Within r2SCAN+U, CaFeGe2O6 in C2/c is found to have a bulk modulus B0 of 109 GPa. CuZn3S4 in #121 was studied in DFT (r2SCAN), where its bulk modulus B0 equals 80 GPa. MgTaF7 in Imma was studied in r2SCAN+rVV10, where its bulk modulus B0 equals 24 GPa. NaPrBiScO6 in #7 was studied in DFT (r2SCAN), where its bulk modulus B0 equals 137 GPa. HfV3C in #62 was studied in DFT (r2SCAN), where its bulk modulus B0 equals 202 GPa. Within DFT (r2SCAN), SrCa2Ru4Si4 in #107 is found to have a bulk modulus B0 of 62 GPa. Within DFT (r2SCAN), Co2Au3Al3 in #123 is found to have a bulk modulus B0 of 160 GPa. Within DFT (r2SCAN), Ba6Hf4O13 in P4/mmm is found to have a bulk modulus B0 of 107 GPa. MnNi3Al4 in #166 was studied in DFT (r2SCAN), where its bulk modulus B0 equals 146 GPa. Within r2SCAN+rVV10, W2MoTe6 in #8 is found to have a bulk modulus B0 of 39 GPa. Within DFT (r2SCAN), La2Ni2S in #166 is found to have a bulk modulus B0 of 83 GPa. NaSc6OsBr12 in #148 was studied in DFT (r2SCAN), where its bulk modulus B0 equals 22 GPa. Within r2SCAN+rVV10, Cs2AuH2 in #64 is found to have a bulk modulus B0 of 6 GPa. LiHf2S4 in Fd-3m was studied in r2SCAN+rVV10, where its bulk modulus B0 equals 68 GPa. Sr2Ge5N8 in Cc was studied in DFT (PBEsol), where its bulk modulus B0 equals 125 GPa. Cr2TiN2H in #164 was studied in DFT (PBEsol), where its bulk modulus B0 equals 298 GPa. Within r2SCAN+rVV10, HgGaSbTe in #160 is found to have a bulk modulus B0 of 49 GPa. Sr4GeTe2 in #62 was studied in r2SCAN+rVV10, where its bulk modulus B0 equals 31 GPa. Within r2SCAN+U, thortveitite-type dimanganese diphosphate is found to have a bulk modulus B0 of 126 GPa. bismuthyl nitrate (BiO(NO3)) in #39 was studied in r2SCAN+rVV10, where its bulk modulus B0 equals 41 GPa. AlRhO3 in #148 was studied in DFT (r2SCAN), where its bulk modulus B0 equals 248 GPa. Y6GeTe5 in P-3m1 was studied in r2SCAN+D4, where its bulk modulus B0 equals 66 GPa. Cs2GeCl4 in #42 was studied in r2SCAN+rVV10, where its bulk modulus B0 equals 17 GPa. Ni2Cu49Ge6 in #12 was studied in DFT (r2SCAN), where its bulk modulus B0 equals 159 GPa. Within DFT (r2SCAN), Sc7TiV7O28(CO4) in Fmm2 is found to have a bulk modulus B0 of 160 GPa. Within DFT (r2SCAN), Na13Nb4O17 in #2 is found to have a bulk modulus B0 of 77 GPa. Hf3InPbB2N in #160 was studied in DFT (r2SCAN), where its bulk modulus B0 equals 117 GPa. Within r2SCAN+rVV10, MgSc2HfTe6 in #43 is found to have a bulk modulus B0 of 42 GPa. Al2SbAs in P3m1 was studied in r2SCAN+rVV10, where its bulk modulus B0 equals 65 GPa. Within r2SCAN+rVV10, Ra3BiI3 in Pm-3m is found to have a bulk modulus B0 of 21 GPa. Tb4Ga13 in P4/mmm was studied in DFT (r2SCAN), where its bulk modulus B0 equals 71 GPa. Within DFT (r2SCAN), Al in P4132 is found to have a bulk modulus B0 of 81 GPa. Measurements on Al (Fm-3m) find a bulk modulus of 75.9 GPa (single crystal, from literature single-crystal elastic constants).